Simulation summary

r2SCAN meta-GGA gives ordered Ba₀.₅Sr₀.₅PbO₃ in P2₁/m a volume per atom of 15 Å³/atom.

DFT (PBEsol) gives Tl₂Hg₃S₄ in R3m a volume per atom of 27 Å³/atom. Experiment gives Tl2Hg3S4 (C2/c) a volume of 25.07 Å³/atom (293 K, diffraction).